B2 AlRu [Pm-3m, No. 221] by HSE06 -> computed band-gap energy 0.00 eV [measured: band gap = 0 eV (metallic, no gap)]
Be5MgS2Te4 [P3m1, No. 156], uniaxially strained by -1.5% along [0001] by r2SCAN+SOC -> mean atomic volume 21.2 Å^3/atom
TiCaF6 [Fm-3m, No. 225] by PBE0-1/3 -> computed band-gap energy 8.89 eV
CdAu2Sr [R-3m, No. 166] by PBEsol -> E_form -0.52 eV per atom
Li3Au [Pm-3m, No. 221] by MS-B86bl -> E_form -0.36 eV per atom
Sr3AsBr3 [Pm-3m, No. 221] by PBEsol -> mean atomic volume 33.8 Å^3/atom
In2Al3As3Bi2 [R3m, No. 160], lattice fixed to that of In2Al3As3Sb2 by PBEsol -> N(E) within ~0.2 eV of EF 0.160 states/eV per atom
ordered CaSn0.5Ge0.5Cl4 [P-1, No. 2] by rVV10 (remark: doubtful) -> directional harmonic mean hole mass ⟨1/mh*⟩⁻¹ 1.265 m_e
ZrSi2C3 [Imm2, No. 44], uniaxially strained by +3% along [010] by HSE06 (remark: without LO-TO splitting) -> highest-frequency Γ mode without LO–TO splitting 813 1/cm
ordered Hf0.5Zr0.5GeO4 [Cm, No. 8], external pressure of 5 GPa by PBEsol -> mean atomic volume 11.9 Å^3/atom
CuCaTeF [P4/nmm, No. 129] by HSE06 -> computed Eg (direct) 2.661 eV
CdZnPtRh [Pmmm, No. 47], lattice fixed to that of RhPtZnIn by BLYP -> N(E) within ~0.2 eV of EF 0.474 states/eV per atom